Simulation summary

Pd$_2$CuIn (I4/mmm, No. 139), neutral Pd-on-Cu antisite (Pd$_{\mathrm{Cu}}$), cell size N$_{atoms}$ = 32 by DFT-HSE06 -> density of states within about 0.4 eV of the Fermi level 0.206 states/eV per atom
V4Au2CN (P-3m1), (10-10) surface, 12.6 Å film by DFT-PBEsol -> density of states within about 0.2 eV of the Fermi level 0.832 states/eV per atom
Pt$_2$In$_3$, (0001) thin film, thickness ≈ 11 Å by DFT-r2SCAN -> calculated band gap 0.00 eV
ZrTa2Nb3 (P4/mmm), neutral N interstitial, 24-atom cell by r²SCAN+SOC -> density of states within about 0.4 eV of the Fermi level 1.238 states/eV per atom
RbGeSbBr$_6$ (P312, No. 149), neutral F interstitial defect (F$_{\mathrm{i}}$), cell size N$_{atoms}$ = 27 by DFT-PBEsol (remark: doubtful: the moment doesn't fit the electron count, so bands are partly filled on this k-mesh) -> net spin moment of the cell 0.706 μB, largest spin moment on one atom 0.043 μB
Sr$_2$PdIn$_2$ (C2/m, No. 12) by DFT-PBEsol -> lowest optical phonon at the zone centre (negative if imaginary) 48.05 cm⁻¹
Co$_2$NiAl$_3$ (P3m1, No. 156), (11$\bar{2}$0) facet, slab thickness = 6.7 Å by DFT-HSE06 -> calculated band gap 0.00 eV
WMo$_2$VTe$_8$ (P1, No. 1) by r²SCAN+rVV10 -> density of states within about 0.4 eV of the Fermi level 0.343 states/eV per atom, spin polarisation near the Fermi level -11.76 %, largest spin moment on one atom 1.245 μB
Co$_7$Ni (Fm$\bar{3}$m, No. 225) by DFT-PBEsol -> density 9.437 g/cm³, mean distance to the nearest neighbour 2.447 Å, lattice constant a 6.922 Å, mean distance from Ni to its 12 nearest neighbours 2.447 Å, mean distance from Co to its 12 nearest neighbours 2.447 Å
Mg3HfIn4 (C2/m), Cd substituting for Mg (next to 4 Hf and 8 In), 1 in 12 by DFT-HSE06 -> density of states within about 0.4 eV of the Fermi level 0.402 states/eV per atom
Mg$_3$Pd$_4$Al$_2$ (P$\bar{3}$m1, No. 164), Ni on the Pd site (Ni$_{\mathrm{Pd}}$) (8-fold site), 1 in every 16 substituted by DFT-PBEsol -> density of states within about 0.4 eV of the Fermi level 0.381 states/eV per atom
ThIrBi (F$\bar{4}$3m, No. 216), (110) facet, slab thickness = 12.0 Å by PET-MAD-S 1.6+D3(BJ) (machine-learned potential) -> surface energy 1.32 J/m²
Pd$_2$CuSn (P4/mmm, No. 123), neutral vacant Cu site (Va$_{\mathrm{Cu}}$), 32-atom supercell, elemental reference states by DFT-PBEsol -> defect formation energy 0.50 eV
SrIrRh2Ga4 (R-3m) by r²SCAN+SOC (remark: doubtful: it includes the strain energy of another functional's geometry) -> energy of formation -0.60 eV per atom
Rh$_5$Sn (C2/m, No. 12), (010) facet, slab thickness = 3.9 Å by vdW-DF-cx -> density of states within about 0.2 eV of the Fermi level 2.032 states/eV per atom
wolframite-type MgMoO4 (P2/c), (110) surface, 7.2 Å film by DFT-PBEsol -> surface energy 0.77 J/m²
ZrSnSe$_4$ (Imm2, No. 44), free-standing 2D crystal, layer count 1 by HSE06+BSE -> binding energy of the lowest direct exciton 0.516 eV
Nb$_5$Te$_4$ (I4/m, No. 87), Rh on the Nb site (Rh$_{\mathrm{Nb}}$) (12-fold site), 1 in every 15 substituted by DFT-PBEsol -> substitution energy 0.65 eV
PdIn (Pm-3m), Ta substituting for In, 1 in 16 by DFT-r2SCAN -> substitution energy 1.35 eV
Ga2Te5 (I4/m), Hf substituting for Ga, 1 in 8 by SG4 -> calculated widest gap near the Fermi level 0.890 eV, calculated gap between filled and empty levels 0.000 eV [lab value: Ga2Te5 (I4/m): smallest direct gap = 1.36 eV (film, optical absorption corrected for scattering)]
Ga2AsSb (Pmn21), (110) surface, 8.1 Å film by DFT-HSE06 -> ionization potential 5.03 eV
Y5CuGa4 (P4/mmm), (101) surface, 6.8 Å film by DFT-r2SCAN -> surface energy 1.29 J/m²
MgCu$_2$GeTe$_4$ (I$\bar{4}$2m, No. 121), Pd on the Cu site (Pd$_{\mathrm{Cu}}$), 1 in every 8 substituted by DFT-PBEsol -> calculated gap between filled and empty levels 0.000 eV
MgRu$_2$Ge$_2$ (I4/mmm, No. 139) by DFT-HSE06 -> density of states within about 0.4 eV of the Fermi level 0.191 states/eV per atom